Simulation summary

ScAsTe (P4/nmm) by optB88-vdW → density of states within about 0.4 eV of the Fermi level 0.320 states/eV per atom
ZrNi2In5(100) (I4/mmm), thickness t = 6.5 Å by PBEsol → density of states within about 0.2 eV of the Fermi level 0.592 states/eV per atom
SnGe5Te6 (Pm) by rSCAN → theoretical widest gap near the Fermi level 0.562 eV, theoretical gap between filled and empty levels 0.562 eV
RbHI2 (I4/mcm) by r2SCAN → theoretical band gap 4.24 eV
Zr2TiGa2 (C2/m), Sc substituting for Ti, 1 in 7 by HSE12 → density of states within about 0.4 eV of the Fermi level 0.509 states/eV per atom
ZrCo2Ni4, (101) film, about 11 Å thick (on the ordered crystal's own axes), with Pt for the outermost Ni by HSE06 → density of states within about 0.2 eV of the Fermi level 0.350 states/eV per atom, spin polarisation near the Fermi level -26.17 %, largest spin moment on one atom 2.290 μB
Ga3AlP3Sb(11-20) (R3m), thickness t = 7.9 Å by PBEsol → surface energy 0.68 J/m2
CoAgAl2(100) (I-4m2), thickness t = 9.1 Å by PBEsol (remark: doubtful) → density of states within about 0.2 eV of the Fermi level 0.620 states/eV per atom
Ba2N6BrCl (Pm) by mBEEF → energy of formation -1.04 eV/atom
W3MoS3Se5 (Pm) by HISS → theoretical widest gap near the Fermi level 1.446 eV, theoretical gap between filled and empty levels 1.446 eV
HfSnGe2O8(100) (Imm2), thickness t = 9.8 Å by HISS → electron affinity 5.25 eV
LaMnSiN (P4/nmm), neutral B interstitial, 32-atom cell, from the pure elements by SevenNet-l3i5 (machine-learned potential) → defect formation energy 0.23 eV
FeCo4Ni8 (C2/m) by HSE06 → density of states within about 0.4 eV of the Fermi level 0.339 states/eV per atom, spin polarisation near the Fermi level -39.57 %, largest spin moment on one atom 3.309 μB
WMoSe4 (R3m) by LDA → theoretical widest gap near the Fermi level 0.946 eV, theoretical gap between filled and empty levels 0.946 eV; vs experiment: Mo0.5W0.5Se2 (monolayer, P63/mmc): optical gap = 1.57 eV (monolayer, 300 K, photoluminescence)
petedunnite (CaZnSi2O6) (C2/c), point defect Fe_Si, on 1 of 8 sublattice sites by HSE06 → theoretical gap between filled and empty levels 2.249 eV, net spin moment of the cell 4 μB, largest spin moment on one atom 3.150 μB
Hf2Nb2Ta3TiC8 (P1) by LDA (remark: doubtful: it includes the strain energy of another functional's geometry) → energy of formation -0.85 eV/atom